First-principles data

Task: estimate the r2SCAN result for LaNi2Al3 [#63].
Answer: volume 16.8 A^3/atom
As measured, it has a volume of 17.06 Å³/atom (diffraction).

Q: What does PBEsol give for In4Bi3As [P-43m]?
A: The volume is 35.3 A^3/atom.

Q: What does r2SCAN give for NiIrP [F-43m]?
A: The volume is 13.1 A^3/atom.

Task: estimate the r2SCAN result for La3Ag2Tl [#164].
Answer: volume 29.1 A^3/atom

Task: estimate the r2SCAN result for BaAg(SO4)2 [#12].
Answer: volume 15.1 A^3/atom

Q: What does r2SCANh give for CuNi3O6 [#2]?
A: The volume is 10.2 A^3/atom.

Q: What does vdW-DF-cx give for GeSb3Se6 [#146]?
A: The volume is 27.3 A^3/atom.

Q: What does r2SCAN give for Ti6O2N [P-31m]?
A: The volume is 12.1 A^3/atom.

Task: estimate the r2SCAN result for TiW3 [#71].
Answer: volume 15.8 A^3/atom

Q: What does HSE06 give for CuAu-ordered AISe?
A: The volume is 28.2 A^3/atom.
Experimentally, AgInSe2 (I-42d) has a volume of 27.27 Å³/atom (diffraction).

Task: estimate the r2SCAN+rVV10 result for P4S5 (tetraphosphorus pentasulfide) [#4].
Answer: volume 23.8 A^3/atom
Experiment gives P4S5 (P21/m) a volume of 23.20 Å³/atom (diffraction).

Task: estimate the r2SCAN result for BaIr2B2 [#139].
Answer: volume 17.8 A^3/atom

Task: estimate the r2SCAN result for CaCu5-type LaCu5.
Answer: volume 15.5 A^3/atom

Q: What does PBEsol give for Sc4Se3S2 [C2/m]?
A: The volume is 20.6 A^3/atom.

Q: What does r2SCAN+rVV10 give for tolovkite (IrSbS) [#198]?
A: The volume is 18.5 A^3/atom.
In the lab, IrSbS (Pca21) shows a volume of 18.23 Å³/atom (diffraction).

Q: What does r2SCAN give for V6AlSn [#200] (ISPIN = 1)?
A: The volume is 14.4 A^3/atom.

Task: estimate the r2SCAN result for orthorhombic calcium zirconium trioxide.
Answer: volume 12.9 A^3/atom
When it is measured, the volume is 12.87 Å³/atom (diffraction).

Task: estimate the r2SCAN result for La5AsS4 [I4/mmm].
Answer: volume 26.4 A^3/atom

Task: estimate the r2SCAN result for SrAl2O4 (strontium monoaluminate) [#11].
Answer: volume 11.1 A^3/atom
Experiment gives SrAl2O4 (P21) a volume of 13.71 Å³/atom (diffraction).

Q: What does r2SCAN give for Mn2CoGa [#44]?
A: The volume is 13.1 A^3/atom.

Q: What does HSE06 give for Aurivillius-phase calcium bismuth tantalate [#36]?
A: The volume is 13.5 A^3/atom.
In the lab, it shows a volume of 13.21 Å³/atom (diffraction).

Q: What does r2SCAN+rVV10 give for Cu2Ga2Te3S [#5]?
A: The volume is 24.5 A^3/atom.

Q: What does r2SCAN give for LaNiTeO6 [#5]?
A: The volume is 13.1 A^3/atom.

Q: What does r2SCAN give for Cu3TaTe2Se2 [#35]?
A: The volume is 24.6 A^3/atom.

Q: What does r2SCAN give for ErFeSi [#129]?
A: The volume is 17.8 A^3/atom.

Q: What does r2SCAN give for BaSn2 [#194]?
A: The volume is 31.9 A^3/atom.
When BaSn2 (P-3m1) is measured, the volume is 34.65 Å³/atom (293 K, diffraction).

Task: estimate the r2SCAN+rVV10 result for Tl3VSe4 [#217].
Answer: volume 28.9 A^3/atom

Q: What does r2SCAN+rVV10 give for CuIn2PS2 [I-4m2]?
A: The volume is 22.4 A^3/atom.

Q: What does r2SCAN give for RbPd4Sb12 [Im-3]?
A: The volume is 25.9 A^3/atom.

Q: What does r2SCAN give for Hf2Ti2C3 [#166]?
A: The volume is 13.0 A^3/atom.

Task: estimate the r2SCAN result for Nd2O2(CO3) (neodymium dioxymonocarbonate) [#63].
Answer: volume 13.6 A^3/atom

Q: What does r2SCAN give for calcium ferrite-type CaAl2O4?
A: The volume is 9.4 A^3/atom.
In experiments on CaAl2O4 (P21/c), the volume is 12.76 Å³/atom (diffraction).